Computed values

Q: What does PBE give for GaAlAsSb (P3m1) (+1.6% biaxial strain in the (0001) plane) (remark: without LO-TO splitting)?
A: The maximum zone-center phonon frequency (no LO-TO splitting) is 301 cm-1.

Task: estimate the PET-OMat-S+D3(BJ) (machine-learned potential) result for HgBe3S3Se (P3m1).
Answer: B0 79 GPa

Q: What does PET-OMat-S (machine-learned potential) give for AuCuBr2 (R3m) (at 1.5 GPa)?
A: The volume per atom is 25.1 Å³/atom.

Task: estimate the Stillinger-Weber (force field) result for CdHgSTe (#156) (-1% (0001) biaxial strain).
Answer: energy difference ΔE with respect to the unstrained lattice 1.638 meV atom⁻¹ and average in-plane stress (tensile positive) -0.899 GPa

Task: estimate the MACE-MPA-0 (machine-learned potential) result for D03 Cu3Sn.
Answer: ΔE relative to Pmmn 51.28 meV atom⁻¹

Q: What does PBE+D3(BJ) give for Sn2S3Se (P21/m) (-2.25% biaxial strain in the (001) plane, other dimensions held)?
A: The average nearest-neighbor distance is 2.583 Å, the minimum first-shell distance around Se is 2.674 Å and the longest Se bond length in the first coordination shell is 2.681 Å.

Q: What does PBE+D4 give for Cu2GaAl2 (#156) (under 8 GPa pressure)?
A: The DOS near EF (about ±0.2 eV) is 0.261 states/eV per atom.

Q: What does MACE-MPA-0+D3(BJ) (machine-learned potential) give for WMoS2Te2 (#187) (under 6 GPa pressure)?
A: The lowest ω_opt(Γ) (< 0 if imaginary) is 32.53 cm-1.

Q: What does rigid-ion Morse (force field) give for CaSrSn2O6 (#225)?
A: The volume per atom is 13.2 Å³/atom.

Task: estimate the PBE result for RuNi7Si4 (#164).
Answer: ρ 7.645 g/cm3, average nearest-neighbor distance 2.344 Å, lattice parameter a 3.921 Å, c-axis lattice parameter 10.18 Å and average Ru-site bond length (14 nearest neighbors) 2.634 Å

Q: What does HSE06 give for Ni3SO6 (R3) (+1.5% biaxial strain in the (0001) plane) (remark: not the ground state)?
A: The net magnetic moment μ is 0.60 μB per atom.

Q: What does PET-OMAD-S (machine-learned potential) give for TiTa (#65) (-0.5% (010) biaxial strain)?
A: The volume per atom is 16.9 Å³/atom.

Q: What does PET-OMAD-S (machine-learned potential) give for Re2MoO9 (#65)?
A: The volume per atom is 14.6 Å³/atom.

Task: estimate the SevenNet-l3i5+D3(BJ) (machine-learned potential) result for CSn3O8 (#160).
Answer: enthalpy of formation -0.95 eV per atom

Measurements on unstrained TiN (Fm-3m) find a volume of 9.49 Å³/atom (diffraction).
Q: What does PBEsol give for titanium(III) nitride (+1% (110) biaxial strain)?
A: The volume per atom is 9.4 Å³/atom.

Q: What does r²SCAN give for Ti3C2F (#115) (+1.12% shear deformation between [100] and [001])?
A: The DOS near EF (about ±0.2 eV) is 0.747 states/eV per atom, the energy difference ΔE with respect to the unstrained lattice is 0.248 meV atom⁻¹ and the stress in shear is 0.614 GPa.

Task: estimate the PBEsol result for Fe3Ni4 (#12).
Answer: net magnetic moment μ 1.48 μB per atom

Task: estimate the GFN1-xTB (tight binding) result for wurtzite AlP (P63mc).
Answer: energy relative to zinc blende 4.42 meV atom⁻¹

Q: What does AM05 give for LaPt5 (#191) (remark: doubtful)?
A: The DOS near EF (about ±0.2 eV) is 0.631 states/eV per atom.

Task: estimate the PET-MAD-S 1.6 (machine-learned potential) result for Pb3SiS8 (#166) (biaxially strained by +1.6% in the (0001) plane, cell otherwise fixed).
Answer: energy difference ΔE with respect to the unstrained lattice 2.912 meV atom⁻¹ and average in-plane stress (tensile positive) 1.162 GPa

Task: estimate the revPBE result for cobalt distannide (#140) (+1.5% (001) biaxial strain).
Answer: DOS near EF (about ±0.2 eV) 0.480 states/eV per atom

Q: What does GFN1-xTB (tight binding) give for Si2C3 (#119)?
A: The volume per atom is 10.0 Å³/atom.

Task: estimate the PBEsol result for FeNi2 (Cmmm).
Answer: DOS near EF (about ±0.4 eV) 0.905 states/eV per atom, spin polarization near EF -58.01 % and largest on-site spin moment 2.770 μB

Q: What does PBE give for BiMn2SbO6 (#146) (ferromagnetically ordered)?
A: The volume per atom is 12.7 Å³/atom.

Q: What does PBEsol give for NbZrN2 (#156)?
A: The volume per atom is 13.9 Å³/atom.

Q: What does revPBE give for RbSr3AsSe2 (#123) (-1% (001) biaxial strain)?
A: The DOS near EF (about ±0.2 eV) is 0.213 states/eV per atom.

Task: estimate the PBE result for TaMoO4 (#14) (+3.38% shear deformation between [001] and [010]).
Answer: largest on-site spin moment 2.369 μB, energy difference ΔE with respect to the unstrained lattice 3.771 meV atom⁻¹ and stress in shear 3.259 GPa

Q: What does TPSS give for Ti2SiGe (#47)?
A: The DOS near EF (about ±0.2 eV) is 0.573 states/eV per atom.

Experimentally, GaAs (F-43m) has a highest zone-centre phonon of 268.2 cm⁻¹ (far-infrared ellipsometry).
Q: What does PBE give for gallium monoarsenide (remark: without LO-TO splitting)?
A: The maximum zone-center phonon frequency (no LO-TO splitting) is 252 cm-1.

Task: estimate the PBEsol result for AuPd2NiSi4 (Pm).
Answer: volume per atom 14.4 Å³/atom

Task: estimate the SevenNet-l3i5 (machine-learned potential) result for TlInSSe (#160).
Answer: enthalpy of formation -0.52 eV per atom

Task: estimate the r²SCAN result for famatinite-type Cu3AsSe4.
Answer: volume per atom 21.4 Å³/atom